Simulation summary

Compound & Symmetry & Case & Functional & Remark & Result & experimental value \\
\hline
B1 rubidium fluoride & - & - & RPBE+D3 & - & electron effective mass m* 0.51 mₑ & - \\
rhombohedral MgAs$_{2}$TiS$_{6}$ & R3 & - & DFT (PBEsol) & doubtful & lattice parameter c 17.41 Å & - \\
rhombohedral Cd$_{7}$S$_{4}$Se$_{3}$ & R3m & - & PBEsol+D3(BJ) & - & reciprocal of the direction-averaged inverse hole effective mass 0.301 mₑ & - \\
orthorhombic ZrTiSi$_{2}$ & Pmn2$_{1}$ & +0.5% equibiaxial strain in (001) & DFT (PBE) & - & maximum first-shell bond length around silicon 2.954 Å; perpendicular strain ε$_{⊥}$ along the (001) normal -0.254 % & - \\
monoclinic InGaAsP & Cm & -3% equibiaxial strain in (010), other strain components zero & SCAN & - & calculated E$_{g}$ (direct) 0.636 eV & - \\
tetragonal Li$_{2}$MgSb & P4/mmm & - & PET-OMAD-S (machine-learned potential) & - & modulus of rigidity (Hill average) 29.32 GPa; modulus of elasticity (Hill average) 68.22 GPa; stiffness matrix element C11 98.86 GPa; stiffness matrix element C12 15.63 GPa; stiffness matrix element C13 2.83 GPa; stiffness matrix element C33 70.61 GPa & - \\
CsCl-type potassium iodide & - & +2.4% equibiaxial strain in (110) & DFT (PBE) & - & cell volume per atom 41.9 Å³ per atom & unstrained KI (Fm-3m): volume 44.09 Å³/atom (diffraction) \\
Fe3Se4 & C2/m & spins ferromagnetic & DFT (PBEsol) & - & unit cell dimension b 3.431 Å; lattice parameter c 5.920 Å; density 7.525 g/cm^3; mean nearest-neighbour distance 2.345 Å; β angle of the conventional unit cell 117.0 ° & Fe3Se4 (C2/m): b = 3.53 Å (diffraction, on the paper's own axes); Fe3Se4 (monoclinic, pseudo NiAs type, C2/m): density 6.52 g/cm³ (powder, 293 K, X-ray density from cell, neutron diffraction) \\
CdI2-type platinum diselenide & - & -0.75% equibiaxial strain in (0001) & DFT (LDA) & - & calculated electronic band gap 0.00 eV & PtSe2 (1T, P-3m1): band gap 0.62 eV (film, bilayer, scanning tunneling spectroscopy) \\
orthorhombic SrPbPI & Pmm2 & - & r2SCAN+D3(BJ) & - & calculated E$_{g}$ (direct) 1.339 eV & - \\
tetragonal EuPdPtAs$_{2}$ & P4/nmm & +3% equibiaxial strain in (001), other strain components zero & DFT (PBE) & - & mean nearest-neighbour distance 2.727 Å; distance from palladium to the closest atom in its first coordination shell 2.529 Å; maximum first-shell bond length around palladium 2.598 Å & - \\
trigonal In$_{8}$Se$_{5}$S$_{3}$ & P3m1 & - & PBE+D3(BJ) & - & lowest zone-center optical phonon frequency (negative if imaginary) 13.79 1/cm & - \\